Calculated properties

Measurements on LaP (Fm-3m) find a volume of 27.18 Å³/atom (diffraction). We ran B3LYP on rocksalt lanthanum phosphide and found that its volume is 28.8 Å³/atom.

In the lab, BaHgS2 (Pmc21) shows a volume of 27.86 Å³/atom (296 K, diffraction). We ran AM05 on BaHgS2 (Pmc21) and found that its volume is 27.7 Å³/atom.

As measured, V6O13 (C2/m) has a volume of 11.49 Å³/atom (diffraction). We ran optB86b-vdW on monoclinic hexavanadium tridecaoxide (C2/m) and found that its volume is 11.4 Å³/atom.

In experiments on PtS2 (P-3m1), the volume is 18.26 Å³/atom (diffraction). We ran r²SCAN on 1T-platinum disulfide (P3̄m1) and found that its volume is 20.4 Å³/atom.

Experiment gives BaLiB9O15 (R-3c) a volume of 11.37 Å³/atom (293 K, diffraction). We ran rVV10 on rhombohedral BaLiB₉O₁₅ (R3̄c) and found that its volume is 11.6 Å³/atom.

When PtTi (Pm-3m) is measured, the volume is 16.26 Å³/atom (diffraction). We ran r²SCAN on α-PtTi and found that its volume is 15.5 Å³/atom.

Measurements on V5O9 (P-1) find a volume of 10.09 Å³/atom (diffraction). When Magnéli phase V₅O₉ (P1̄) is calculated with AM05, the volume is 9.8 Å³/atom.

When hexagonal erbium disilicide (P6/mmm) is calculated with BLYP, the volume is 19.9 Å³/atom.

In experiments on SrF2 (Fm-3m), the volume is 15.54 Å³/atom (diffraction). We ran r2SCAN, at 300 K with vibrations on cubic strontium fluoride and found that its volume is 16.5 Å³/atom.

In the lab, NiZr2 (I4/mcm) shows a volume of 18.47 Å³/atom (diffraction). We ran r²SCAN on C16 NiZr₂ and found that its volume is 18.3 Å³/atom.

When Ca5B3O9F (Cm) is measured, the volume is 12.59 Å³/atom (diffraction). When monoclinic Ca₅B₃O₉F (Cm) is calculated with HSE06, the volume is 12.6 Å³/atom.

When Pb2V2O11Se2 (P-1) is measured, the volume is 14.04 Å³/atom (293 K, diffraction). We ran LDA on triclinic Pb₂V₂O₁₁Se₂ (P1̄) and found that its volume is 13.2 Å³/atom.

Measurements on BaZnOS (Cmcm) find a volume of 19.47 Å³/atom (240 K, diffraction). When orthorhombic barium zinc oxysulfide (Cmcm) is calculated with PBE+D3, the volume is 19.2 Å³/atom.

Experiment gives CdCr2S4 (Fd-3m) a volume of 19.05 Å³/atom (diffraction). We ran optB86b-vdW on spinel CdCr2S4 (Fd-3m) and found that its volume is 19.2 Å³/atom.

Experimentally, PbS (Fm-3m) has a volume of 26.06 Å³/atom (250 K, diffraction). We ran rVV10 on galena (PbS) (Fm-3m) and found that its volume is 27.4 Å³/atom.

Experimentally, HoFeO3 (Pnma) has a volume of 11.22 Å³/atom (diffraction). When orthorhombic holmium orthoferrite (Pnma) is calculated with BLYP, the volume is 11.7 Å³/atom.